First-principles data

## HfTaNi6 (P-6m2), Al substituting for Ni (site 1 of 2), 1 in 18
HSE06 results
DOS within ~0.4 eV of EF: 0.291 states/eV per atom

## Rh7Sn (Fm-3m), Ge substituting for Sn, 1 in 4
HSE06 results
DOS within ~0.4 eV of EF: 0.725 states/eV per atom

## Sn2RbKS2O (C2/m)
MACE-MPA-0 (machine-learned potential) results
remark: doubtful: it relaxed to a cell whose proportions differ from the given one's by over 8%
isotropic shear modulus μ (Hill approximation): 8.25 GPa
VRH Young's modulus: 21.72 GPa
maximum zone-centre phonon frequency ω_max of the modelled cell: 553.2 1/cm
formation energy referenced to the R-3m phases of KRbSn2O3 and KRbSn2S3: -3.757 meV/atom
Poisson's ratio (Hill): 0.316
polycrystalline P-wave velocity: 3.093 km/s

## vacancy-ordered double perovskite HfCs2Br6 (Fm-3m)
r2SCAN+rVV10+SOC results
V/N: 34.6 A^3/atom

## TiNbMo (P3m1)
HISS results
DOS within ~0.4 eV of EF: 0.742 states/eV per atom

## Nb3B4 (C2/m), F_B (9-fold site), substitution level 1/20
PBEsol results
substitution energy: 1.06 eV

## GaAuZr, thin (11-20)-oriented layer, thickness ~9 Å, Zn replacing the outermost Au atoms
LDA results
DOS within ~0.2 eV of EF: 0.821 states/eV per atom

## AlIn4As4Sb (I-4m2)
r²SCAN results
theoretical largest energy gap near the Fermi level: 0.233 eV
theoretical energy separation between the highest filled and lowest empty states: 0.233 eV

## ZnTe, Re_Zn, substitution level 1/16
AM05 results
net spin magnetic moment per cell: 0.997 μ_B
highest spin magnetic moment among all atomic sites: 0.584 μ_B

## NbCo4Ni (F-43m), Ta substituting for Nb, 1 in 4
mBEEF results
remark: doubtful: it includes the strain energy of another functional's geometry
substitution energy: -0.15 eV

## Pd3Hf (Pm-3m), Ti_Hf, substitution level 1/8
rMS-RPBEl results
remark: doubtful: the average over energy may be far from the value at the Fermi level itself, and can even change the other way
DOS within ~0.4 eV of EF: 0.327 states/eV per atom

## AuPtCa4, thin (001)-oriented layer, approximately 11 Å thick, indexed in the ordered unit cell, with Eu on the outermost Ca sites
PBEsol results
nearest-neighbor distance averaged over all atoms: 2.876 Å
height difference Δz between the highest and lowest atoms: 9.575 Å
shortest interatomic distance between a substituted site and the remainder of the film: 2.833 Å

## Fe4Co (Fmmm)
LDA results
DOS within ~0.2 eV of EF: 0.663 states/eV per atom
spin polarization ratio near the Fermi energy: -25.65 %
highest spin magnetic moment among all atomic sites: 2.614 μ_B

## orthorhombic CdCu2GeS4
LDA results
theoretical largest energy gap near the Fermi level: 0.403 eV
theoretical energy separation between the highest filled and lowest empty states: 0.403 eV
lab value: band gap 2.05 eV (orthorhombic wurtzite-like, quoted from earlier experiment)

## CdHg4Te5 (Cm), Al substituting for Hg (site 2 of 2), 1 in 12
optB86b-vdW results
remark: doubtful: it includes the strain energy of another functional's geometry
substitution energy: -0.37 eV

## NdSbTe (P4/nmm)
r²SCAN results
formation energy: -1.40 eV per atom

## BaMgAuGa2 (Imm2), (100) surface, 4.5 Å film
HISS+SOC results
theoretical bandgap energy: 0.00 eV

## Zr8Sc(001) slab (I4/mmm), t_film = 4.4 Å
HSE06 results
workfunction: 3.75 eV

## AlIrO4 (Cmmm)
MACE-MPA-0 (machine-learned potential) results
formation energy: -1.76 eV per atom

## K2NiF4-type Ca2GeO4 (I4/mmm)
HSE06 results
V/N: 11.7 A^3/atom
lab value: Ca2GeO4 (Pnma): volume 14.46 Å³/atom (295 K, diffraction)

## CdZn5S4Te2 (P3m1), As substituting for S (site 4 of 4), 1 in 16
r²SCAN results
unit cell dimension a: 4.032 Å
length of lattice vector c: 20.06 Å
average bond length at the dopant site (4 nearest neighbors): 2.489 Å
relative variation of the volume per atom: 0.412 %

## ThRhSb (F-43m)
MACE-MPA-0 (machine-learned potential) results
V/N: 24.9 A^3/atom

## Y6Zn5Al (Cmmm)
r2SCAN+SOC results
DOS within ~0.4 eV of EF: 0.728 states/eV per atom

## Fe2WV, thin (110)-oriented layer, with a thickness of about 8 Å
PBEsol results
unit cell dimension a: 3.877 Å
b-axis lattice constant: 6.382 Å
nearest-neighbor distance averaged over all atoms: 2.392 Å
height difference Δz between the highest and lowest atoms: 6.143 Å

## Mg7Ga4 (P-6m2), neutral Ga vacancy (10-fold site), 33-atom cell
r2SCAN+SOC results
DOS within ~0.4 eV of EF: 0.299 states/eV per atom

## half-Heusler ZrPdGe (F-43m), (110) surface, 8.6 Å film
r²SCAN results
remark: doubtful
surface energy γ: 2.00 J m⁻²

## MoRuAl4 (Cmmm)
LDA results
DOS within ~0.2 eV of EF: 0.908 states/eV per atom

## Rh2TiSi (I4/mmm)
PBEsol results
V/N: 13.4 A^3/atom

## InPd2(010) slab (Pnma), t_film = 10.4 Å
r²SCAN results
surface energy γ: 1.33 J m⁻²

## Sr2CaO3 (Fddd), Na substituting for Ca, 1 in 4
MACE-MPA-0 (machine-learned potential) results
substitution energy: 3.50 eV

## Cd3ZnS4 (Pm), neutral Cd vacancy (site 6 of 6), 32-atom cell, from the pure elements
r2SCAN+D4 results
remark: doubtful: it includes the strain energy of another functional's geometry
E_form: 4.55 eV

## La6NO5 (C2/m)
r2SCAN+rVV10 results
DOS within ~0.4 eV of EF: 0.411 states/eV per atom